Computed values

Crystal; Symmetry; Case; Theory; Remark; Result; measured
CoGe4NiRu2; Cm; (010) face, 3.7 Å film; HSE06; -; computed VBM–CBM gap 0.00 eV; -
Al2Cu3Ti5; P3m1; neutral missing Ti atom (VTi) (site 2 of 5), 40-atom cell, from the pure elements; PBEsol; -; formation energy E_f 1.89 eV; -
Mg4Zn4S5Te3; P3m1; Br substituting for Te (site 3 of 3), 1 in 9; BEEF-vdW; -; "computed maximum bandgap in the neighbourhood of the Fermi energy 0.202 eV; computed E_LUMO − E_HOMO 0.000 eV"; -
Au4Ni; I4/m; (110) face, 8.9 Å film; EAM (force field); -; surface energy σ 1.27 J/m2; -
CaAuGa6; P4/mmm; -; optPBE-vdW; -; mean density of states in a window of roughly ±0.4 eV centred on EF 0.295 states/eV per atom; -
FGeSr; -; (11-20)-oriented film, about 8 Å thick (on the ordered crystal's own axes), with Sn for the outermost Ge; HSEsol; -; computed VBM–CBM gap 0.56 eV; -
HfP2Sr; R3m; neutral interstitial Li atom (Li_i), 28-atom cell, from the pure elements; PBEsol; -; formation energy E_f -0.52 eV; -
BrTl; P63/mmc; (11-20) face, 11.2 Å film; r²SCAN+rVV10+SOC; -; ionisation energy 5.27 eV; -
SnSi5; P3m1; -; BEEF-vdW; -; mean density of states in a window of roughly ±0.4 eV centred on EF 0.102 states/eV per atom; -
Br3InSn; R3c; (11-20) face, 4.0 Å film; PBEsol; -; surface energy σ 0.12 J/m2; -
YCuF6; R-3; Zn substituting for Cu, 1 in 4; r²SCAN+rVV10; -; "total magnetic moment per cell 7 Bohr magnetons; largest local magnetic moment (spin contribution) 1.268 Bohr magnetons"; -
S3SeSnZr; Cm; neutral missing Se atom (VSe), 36-atom cell; rVV10; -; mean density of states in a window of roughly ±0.4 eV centred on EF 0.190 states/eV per atom; -
MgPt2Sn3Sr2; Cm; (010) face, 11.1 Å film; HSE06; doubtful: it includes the strain energy of another functional's geometry; surface energy σ 0.94 J/m2; -
CuScY; P4/nmm; neutral missing Cu atom (VCu), 24-atom cell; BLYP; -; mean density of states in a window of roughly ±0.4 eV centred on EF 1.176 states/eV per atom; -
NbSb4V; Cm; Nb-site Ti (Ti_Nb), 1 in 6; TM; -; mean density of states in a window of roughly ±0.4 eV centred on EF 0.392 states/eV per atom; -
AuY; P21/m; -; SCAN+rVV10; -; V/N 23.2 A^3/atom; AuY (Pm-3m): volume 22.54 Å³/atom (diffraction)
Ca2Pb2S3Te; I4/mmm; -; PBEsol; doubtful; "orientationally averaged electronic relative permittivity εr,∞ 11.34; isotropically averaged refractive index n(λ → ∞) 3.368"; -
Al2SSeTe; Cc; -; MS0; -; V/N 27.7 A^3/atom; -
As2Bi4Po6Se3; C2/m; -; r²SCAN+rVV10; doubtful: it includes the strain energy of another functional's geometry; excess enthalpy over a mechanical mixture of R-3m Po2As2Se and R-3m Po2Bi2Se 10.17 meV atom⁻¹; -
Cd3Mg3S4Te2; Pm; neutral missing Te atom (VTe) (site 1 of 2), 48-atom cell, from the pure elements; HSE06; -; formation energy E_f 2.30 eV; -
InZn12; C2/m; -; HSEsol; -; mean density of states in a window of roughly ±0.4 eV centred on EF 0.293 states/eV per atom; -
SrLa4Se5; I4/mmm; (001) surface, 15.1 Å film; vdW-DF3-opt1; -; mean density of states in a window of roughly ±0.2 eV centred on EF 0.450 states/eV per atom; -
Mg6Pt5Au; P2/m; Sn substituting for Mg (next to 2 Au, 4 Mg and 6 Pt), 1 in 12; r2SCAN; -; mean density of states in a window of roughly ±0.4 eV centred on EF 0.261 states/eV per atom; -
CGe15; P1; neutral interstitial F atom (F_i), 32-atom cell; r2SCAN; -; maximum host-atom displacement 0.033 Å; -